Calculated properties

- LaAg2Al2 (I4/mmm), +0.75% (110) biaxial strain: HSE06 DOS within ~0.2 eV of E_F 0.458 states/eV per atom, strain energy 0.945 meV atom⁻¹, average in-plane stress (tensile positive) 0.868 GPa
- D022 MoNi3 (I4/mmm): PBEsol DOS within ~0.2 eV of E_F 0.754 states/eV per atom, average Fermi velocity 3.109 10⁵ m/s, G_H 108.3 GPa, isotropic Young's modulus in the Voigt–Reuss–Hill (VRH) scheme 285.3 GPa, elastic stiffness constant C11 352.4 GPa, elastic stiffness constant C12 227.1 GPa
- ZrRhPt (P63/mmc), lattice fixed to that of TiRhPt: vdW-DF-cx DOS within ~0.2 eV of E_F 0.529 states/eV per atom
- IrRh3 (P4/mmm): MS2 DOS within ~0.2 eV of E_F 1.111 states/eV per atom, average Fermi velocity 5.144 10⁵ m/s
- WNbC2 (Pmm2): LDA DOS within ~0.2 eV of E_F 0.615 states/eV per atom, average Fermi velocity 3.711 10⁵ m/s
- SrTiPd2Al (I-4m2): LAK DOS within ~0.2 eV of E_F 1.133 states/eV per atom
- Sc3Al (I4/mmm), lattice fixed to that of Sc3Ga: AM05 DOS within ~0.2 eV of E_F 1.194 states/eV per atom, average Fermi velocity 1.961 10⁵ m/s
- SrMgGa2 (R3m): optPBE-vdW DOS within ~0.2 eV of E_F 0.512 states/eV per atom, average Fermi velocity 4.557 10⁵ m/s
- NiAs-type titanium monoselenide, +2% (11-20) biaxial strain: HISS DOS within ~0.2 eV of E_F 0.262 states/eV per atom, average in-plane stress (tensile positive) 4.449 GPa
- dicalcium cuprate (Immm), -2% (100) biaxial strain: MS0 DOS within ~0.2 eV of E_F 0.110 states/eV per atom
- VCr2 (C2/m): r²SCAN DOS within ~0.2 eV of E_F 0.568 states/eV per atom
- Mn2FeSi (F-43m): r²SCAN (remark: not the ground state; doubtful: the run may have ended in a false, metastable or unconverged electronic or spin state) DOS within ~0.2 eV of E_F 0.466 states/eV per atom, average Fermi velocity 4.119 10⁵ m/s, spin polarisation in the vicinity of the Fermi level 32.20 %, maximum spin magnetic moment on a single atom 3.321 μB
- In2Al3As3Bi2 (R3m): LDA DOS within ~0.2 eV of E_F 0.138 states/eV per atom
- scandium monoselenide (P-6m2): optB88-vdW DOS within ~0.2 eV of E_F 1.468 states/eV per atom, average Fermi velocity 2.114 10⁵ m/s
- IrRh2Zn (I4/mmm): PBEsol DOS within ~0.2 eV of E_F 0.729 states/eV per atom, average Fermi velocity 3.632 10⁵ m/s, G_H 118.3 GPa, isotropic Young's modulus in the Voigt–Reuss–Hill (VRH) scheme 309.4 GPa, elastic stiffness constant C11 367.5 GPa, elastic stiffness constant C12 214.5 GPa
- Zr4CdGa (I422), uniaxial [110] strain of +2%: OFR2 DOS within ~0.2 eV of E_F 1.037 states/eV per atom
- Zn2GaAl (C2/m), at p = 12 GPa: PBEsol DOS within ~0.2 eV of E_F 0.280 states/eV per atom, average Fermi velocity 13.87 10⁵ m/s
- Ba2Au (P-3m1), +3% shear deformation between [11-20] and [0001]: vdW-DF2 DOS within ~0.2 eV of E_F 0.894 states/eV per atom, average Fermi velocity 4.032 10⁵ m/s, strain energy 0.714 meV atom⁻¹, tangential stress 0.140 GPa
- Li3Ga (Fm-3m), -3.6% (110) biaxial strain, out-of-plane dimension fixed: PBEsol DOS within ~0.2 eV of E_F 0.373 states/eV per atom, average Fermi velocity 8.342 10⁵ m/s, strain energy 9.993 meV atom⁻¹, average in-plane stress (tensile positive) -3.144 GPa
- GeSi5C2 (Amm2), at p = 1.5 GPa: TPSS DOS within ~0.2 eV of E_F 0.128 states/eV per atom
- Mg5InSi (P4/mmm): LDA (remark: doubtful: the k-mesh, or the interpolation on it, may be too coarse) DOS within ~0.2 eV of E_F 0.332 states/eV per atom
- TlInS (Cmcm), -1.6% biaxial strain in the (001) plane: HSE06 DOS within ~0.2 eV of E_F 0.128 states/eV per atom, strain energy 3.393 meV atom⁻¹, average in-plane stress (tensile positive) -1.186 GPa
- LaPdGeC (P4/nmm): PBEsol DOS within ~0.2 eV of E_F 0.407 states/eV per atom, G_H 47.82 GPa, isotropic Young's modulus in the Voigt–Reuss–Hill (VRH) scheme 126.6 GPa, elastic stiffness constant C11 154.9 GPa, elastic stiffness constant C12 102.1 GPa, elastic stiffness constant C13 89.63 GPa
- AuGeAs2 (C2/m): BLYP DOS within ~0.2 eV of E_F 0.399 states/eV per atom, average Fermi velocity 7.888 10⁵ m/s
- BaSrCuSb2 (Cmc21): r²SCAN DOS within ~0.2 eV of E_F 0.593 states/eV per atom
- MoPt (Pmma), -2.4% biaxial strain in the (010) plane: PBEsol DOS within ~0.2 eV of E_F 0.771 states/eV per atom, average Fermi velocity 3.485 10⁵ m/s, strain energy 34.43 meV atom⁻¹, average in-plane stress (tensile positive) -15.25 GPa
- AlCo2Ga (Fm-3m): HSE06 DOS within ~0.2 eV of E_F 0.236 states/eV per atom, average Fermi velocity 4.095 10⁵ m/s
- BaRu (P63/mmc): LAK DOS within ~0.2 eV of E_F 1.700 states/eV per atom, average Fermi velocity 3.058 10⁵ m/s
- Hf2TaN (Cmmm), on the lattice of Hf2ZrN: OFR2 DOS within ~0.2 eV of E_F 0.470 states/eV per atom
- HgYAuGa (F-43m): WC DOS within ~0.2 eV of E_F 0.392 states/eV per atom
- BaCu4As2 (R-3m): HSE06 DOS within ~0.2 eV of E_F 0.111 states/eV per atom
- Co2FeSi (Fm-3m), -3.6% uniaxial strain along [001], other dimensions held: OFR2 DOS within ~0.2 eV of E_F 0.787 states/eV per atom, average Fermi velocity 2.906 10⁵ m/s, spin polarisation in the vicinity of the Fermi level -57.76 %, maximum spin magnetic moment on a single atom 2.793 μB, strain energy 15.71 meV atom⁻¹, σ_uniaxial (tensile > 0) -12.10 GPa; vs measured: unstrained Co2FeSi (L2_1 full Heusler, Fm-3m): ordered moment = 2.6 μB (for Fe, 300 K, XMCD at L2)